Simulation summary

We ran PBE on Ti8C5 (space group R-3m) (uniaxial strain ∥ [0001]: +1.5%, transverse dimensions constant) and found that its density of states within about 0.4 eV of the Fermi level is 0.521 states/eV per atom, its energy relative to the unstrained cell is 2.538 meV/atom and its uniaxial stress, positive in tension is 4.343 GPa.
When Ti2GaAl (space group Cmmm) (+1.5% biaxial strain in the (100) plane) is calculated with PBE, the volume is 16.3 Å³ per atom.
We ran PBEsol on rocksalt SnSe (space group Fm-3m) (-1.5% strain applied along the [001] axis) and found that its density is 6.354 g/cm³, its mean distance to the nearest neighbour is 2.924 Å, its shortest distance from Sn to its first shell of neighbours is 2.924 Å, its longest distance from Sn to its first shell of neighbours is 2.972 Å and its mean transverse strain is 0.106 %. In experiments on unstrained SnSe (Pnma), the density is 6.179 g/cm³ (273 K).
We ran MACE-MPA-0 (machine-learned potential) on Sr3TiO5 (space group I4/mcm) and found that its volume is 15.7 Å³ per atom.
We ran PET-MAD-S 1.6 (machine-learned potential) on Rb4PtPdC4 (space group P-3m1) ((0001) in-plane biaxial strain of -1.5%) and found that its energy relative to the unstrained cell is 2.516 meV/atom and its mean in-plane stress, positive in tension is -1.078 GPa.
When MgCdTe2 (space group I-42d) (+1% strain applied along the [001] axis) is calculated with PBE, the volume is 35.4 Å³ per atom.
We ran r²SCAN on LiOH (space group R3m) and found that its calculated smallest direct gap is 5.593 eV.
When TiTaAl6 (space group Cmmm) ((001) in-plane biaxial strain of +1.5%) is calculated with PET-MAD-S 1.6 (machine-learned potential), the energy relative to the unstrained cell is 6.237 meV/atom and the mean in-plane stress, positive in tension is 4.095 GPa.
When In2Ga2SSe3 (space group P3m1) is calculated with PET-MAD-S 1.6+D3(BJ) (machine-learned potential), the elastic constant C44 is 10.70 GPa.
We ran PBEsol on InGa3O6 (space group R3) ((0001) in-plane biaxial strain of -1.2%) (remark: doubtful) and found that its hole mass (harmonic mean over directions) is 1.415 m_e.
When Sn3Ge3N8 (space group Imm2) is calculated with PET-OMat-S+D3(BJ) (machine-learned potential), the energy of formation is 0.00 eV per atom.
We ran PBE on PbSrTi2O6 (space group P4mm) (remark: doubtful) and found that its mean electron mass is 0.71 electron masses.
When Li2TaNbO6 (space group R-3) ((0001) in-plane biaxial strain of -1.5%) is calculated with MACE-MPA-0 (machine-learned potential), the volume is 10.8 Å³ per atom.
When Sn3GeSi2N8 (space group Pm) is calculated with PBEsol (remark: doubtful), the energy of formation is -0.19 eV per atom.
When BaCd2P2 (space group P-3m1) ((11-20) in-plane biaxial strain of +1%) is calculated with PBE, the calculated smallest direct gap is 0.667 eV. In the lab, unstrained BaCd2P2 (P-3m1) shows a band gap of 1.51 eV (extrapolated with Varshni's formula, for 0 K, by photoluminescence).
We ran PBEsol on MgCdZn2O4 (space group P3m1) ((0001) in-plane biaxial strain of -0.75%) and found that its hole mass (harmonic mean over directions) is 0.467 m_e, its energy relative to the unstrained cell is 0.873 meV/atom and its mean in-plane stress, positive in tension is -1.291 GPa.